Computed values

KBaSrYTi₄O₁₂ in Imm2; HSE06; calculated direct band gap: 3.80 eV; bandgap calculated with spin–orbit coupling (SOC): 3.77 eV; density: 4.82 g/cc; energy relative to competing phases: 27 meV per atom
Mg₂₁Ti₆O₂₆ in Fm3̄m; DD-RSH-CAM; calculated smallest vertical gap relative to the band gap Eg, both from DD-RSH-CAM: 0.00 eV
LiAl₄Sb₄Br in Pmn2₁; r2SCAN+rVV10; cell volume per atom: 29 Å³ per atom
Ba8Sb2Se5 in I4/mmm; HSE06+D3; ΔEf: -1.9 eV/atom
BaMg2ZnGa2Ge2O10F2 in C2, carriers: electrons; HSE06 with spin-orbit coupling where it matters, over all directions; effective mass of electrons: 0.41 m_0
Zr₅CTe₃ in Pnma; PBEsol; bulk elastic modulus: 90 GPa
SiSbAs in Pbam; HSE06; calculated E_gap: 1.4 eV
CaPt₂In₇ in I4/mmm; r2SCAN; ΔEf: -0.5 eV/atom
ScSbO4 in P21/c, (11-1) surface; HSE06, as a correction to r2SCAN+rVV10; HSE06-calculated ionization energy (IE): 8.82 eV; EA (HSE06): 4.68 eV
layered LiCoO2 in R-3m; HSE06; B (HSE06): 167 GPa; G_HSE06: 104 GPa; Young's modulus calculated with HSE06: 258 GPa; vs measured: bulk modulus = 149 GPa (powder, high-pressure X-ray diffraction), shear modulus = 80 GPa (pulse-echo ultrasound), Young's modulus = 198 GPa (pulse-echo ultrasound)
zinc antimonite in Pbcn; r2SCAN+rVV10; elongation of the crystal's equilibrium form: 1.75; Wulff shape flatness: 1.9; surface area fraction of the dominant form on the equilibrium crystal shape: 46 %; area-weighted mean surface energy from the Wulff construction: 0.36 J m-2; 5 nm particle formation energy: -1.414 eV/atom; sphericity of the Wulff shape: 0.79
Sr₃GeS₄ in Pmn2₁; HSE06; calculated direct band gap: 2.04 eV; bandgap calculated with spin–orbit coupling (SOC): 2.04 eV; density: 3.59 g/cc; energy relative to competing phases: 33 meV per atom
HfNb4C3NH in Cm; PBEsol; magnetic moment: 0.0 μ_B/atom
Ga₁₇O₂₁N₃ in Cm; HSE06; calculated direct band gap: 3.36 eV
HfReN₃ in Cmcm, (132) surface plane; r2SCAN; surface formation energy: 1.3 J m-2
zinc metaborate in I4̄; r2SCAN; bulk elastic modulus: 201 GPa
LaNi₂Ir₃ in P6/mmm, (101̄2) surface plane, without spin polarization; PBEsol; surface formation energy: 2.5 J m-2
FeTi₄Ge₃O₁₆ in Pmmm; r2SCAN+U; ΔEf: -2.5 eV/atom
kilchoanite (tricalcium disilicate); r2SCAN; magnetic moment: 0.0 μ_B/atom
Ba₂Nb₂O₇ in Cmc2₁, (010) surface plane; r2SCAN+rVV10; valence band maximum below the vacuum level: 7.3 eV
yttrium orthovanadate in I4₁/amd; r2SCAN; density: 4.24 g/cc; energy relative to competing phases: -203 meV per atom; E_coh per atom: 6.64 eV/atom; vs measured: density = 4.22 g/cm³ (298 K)
CeTh₇O₁₆ in Fm3̄m; HSE06; calculated E_gap: 3.6 eV
beryllium silicon nitride in P2₁2₁2₁; r2SCAN; magnetic moment: 0.0 μ_B/atom
MgRu3Os3Al2Si7 in P-1, element: Al; r2SCAN, with a core hole; average Al 2p3/2 binding energy (core-hole method): 73.03 eV; ΔEB of Al 2p3/2 (max − min over sites): 0.45 eV